Calculated properties

## Hg<sub>3</sub>NCl<sub>3</sub> (#6)
r2SCAN results
average electron effective mass: 0.21 m_e

## HfWGeSi<sub>3</sub> (#99)
PBEsol results
lowest zone-centre optic mode frequency (negative when imaginary): 127.0 cm^-1
ρ<sub>ab</sub> (phonon-limited, 300 K): 16.40 uOhm cm
300 K lattice-scattering resistivity along c: 32.08 uOhm cm
EPC constant λ: 0.425
electronic MFP λ<sub>e</sub> (T = 300 K): 10.78 nm

## Hf<sub>2</sub>ZrSeTe<sub>5</sub> (#156)
r2SCAN+D3(BJ) results
DOS within ~0.2 eV of E<sub>F</sub>: 0.172 states/eV per atom

## InAlSe<sub>2</sub> (#2), cell parameters taken from InAlS<sub>2</sub>
r2SCAN results
DOS within ~0.2 eV of E<sub>F</sub>: 0.035 states/eV per atom

## Rb<sub>2</sub>CdF<sub>2</sub>I<sub>2</sub> (#139)
HSE06 results
volume: 30 Å3/atom

## CdHg<sub>2</sub>S<sub>3</sub> (#9)
SOGGA results
remark: doubtful: it includes the strain energy of another functional's geometry
formation energy: -0.3 eV per atom

## In<sub>2</sub>Ga<sub>4</sub>NP<sub>4</sub>As (#1), +1% equibiaxial strain in (100)
HSE06 results
volume: 21 Å3/atom

## BiAlNb6 (Pm-3)
PBEsol results
mass density: 9.184 g/cm3
mean nearest-neighbour distance: 2.618 Å
lattice parameter a: 5.235 Å
⟨d⟩ from the Al site to its 12 NNs: 2.904 Å

## HfTa2Zr3N6 (P-6m2), on the lattice of HfTa2Nb3N6
PBEsol results
DOS within ~0.4 eV of E<sub>F</sub>: 0.341 states/eV per atom

## W2AuPd3 (Pmm2), +1.6% uniaxial strain along [001]
PBEsol results
remark: without LO-TO splitting
highest-frequency Γ mode without LO–TO splitting: 215 cm^-1

## AgCu<sub>2</sub>In (#40)
PET-MAD-S 1.6 (machine-learned potential) results
formation energy: 0.0 eV per atom

## In<sub>2</sub>CuAu (#38)
r2SCAN results
remark: without LO-TO splitting
highest-frequency Γ mode without LO–TO splitting: 141 cm^-1

## MoCo4Al3 (P4/mmm)
LDA results
formation energy: -0.5 eV per atom

## CaYC<sub>4</sub> (#65)
r2SCAN results
DOS within ~0.2 eV of E<sub>F</sub>: 0.147 states/eV per atom

## Pt<sub>6</sub>Zn<sub>2</sub>N (#123)
SG4 results
volume: 14 Å3/atom

## SrMo<sub>2</sub>Si<sub>2</sub>C (#123)
r2SCAN+SOC results
volume: 17 Å3/atom

## GeSi<sub>5</sub> (#44), [010] axis strained uniaxially by -1.5%
PBEsol results
theoretical band gap E<sub>g</sub>: 0.3 eV

## BaSr2CaTe4 (Cmmm)
SevenNet-0 (machine-learned potential) results
volume: 38 Å3/atom

## Ti2N2S (I4/mmm)
PET-OMAD-S (machine-learned potential) results
lowest zone-centre optic mode frequency (negative when imaginary): 77.11 cm^-1

## TiNbSe4 (P2/m)
HSE06+D3(BJ) results
DOS within ~0.2 eV of E<sub>F</sub>: 0.350 states/eV per atom

## Ca<sub>2</sub>LaTaO<sub>6</sub> (#12)
RPA@r2SCAN results
formation energy: -3.3 eV per atom

## zinc telluride, [110]–[001] shear strain: +3%
GW (G0W0@PBEsol) results
theoretical band gap E<sub>g</sub>: 2.0 eV
experiment: unstrained ZnTe (F-43m): band gap 2.26 eV (298 K)

## Y<sub>2</sub>PdTe (#160)
PBEsol results
lowest zone-centre optic mode frequency (negative when imaginary): 96.47 cm^-1
ρ<sub>ab</sub> (phonon-limited, 300 K): 72.83 uOhm cm
300 K lattice-scattering resistivity along c: 100.7 uOhm cm
EPC constant λ: 0.329
electronic MFP λ<sub>e</sub> (T = 300 K): 5.920 nm

## AgCu<sub>2</sub> (#194)
MACE-MPA-0 (machine-learned potential) results
bulk modulus B<sub>0</sub>: 110 GPa

## Ba3CaH4N4 (I4mm)
TPSS results
remark: doubtful: the cell and its end members may not have kept one structure
alloy formation enthalpy from the I4mm parent compounds BaHN and CaHN: 39.69 meV/atom

## t-zirconia, under an applied pressure of 15 GPa
r2SCAN results
stiffness matrix element C33: 436.9 GPa
stiffness matrix element C44: 67.06 GPa
VRH Poisson's ratio: 0.313
longitudinal wave velocity of the polycrystalline aggregate: 7.987 km/s
aggregate shear-wave velocity V<sub>S</sub>: 4.167 km/s
θ<sub>D</sub> from the mean sound velocity: 632.6 K
experiment: ZrO2 (P42/nmc) at ambient pressure: Poisson's ratio 0.31 (298 K, partially stabilised with 3 mol% Y2O3); ZrO2 (phase not stated) at ambient pressure: longitudinal speed of sound 7020 m/s, or 7.02 km/s (ceramic, sample density 5.70 g/cm3), transverse speed of sound 3660 m/s, or 3.66 km/s (ceramic, sample density 5.70 g/cm3)

## NaLiSe<sub>2</sub> (#187)
PBEsol results
formation energy: -0.8 eV per atom

## CuCd<sub>2</sub>InSe<sub>4</sub> (#8), +2% equibiaxial strain in (010)
SOGGA11-X results
theoretical lowest direct bandgap: 2.324 eV
experiment: unstrained CuCd2InSe4 (alloy, F-43m): band gap 1.05 eV

## ScZn<sub>3</sub>InO<sub>6</sub> (#160), under an applied pressure of 2 GPa
r2SCAN results
volume: 12 Å3/atom

## Sc2GaC (R3m)
PBEsol results
volume: 17 Å3/atom

## YbNi<sub>2</sub>Si<sub>2</sub> (#139), -1.5% equibiaxial strain in (100)
HSE06 results
DOS within ~0.2 eV of E<sub>F</sub>: 0.487 states/eV per atom
E<sub>strained</sub> − E<sub>unstrained</sub>: 4.724 meV/atom
average in-plane stress (tensile positive): -3.546 GPa

## lithium tetraiodoaluminate (#82)
HSE06 results
θ<sub>D</sub> from the mean sound velocity: 84.04 K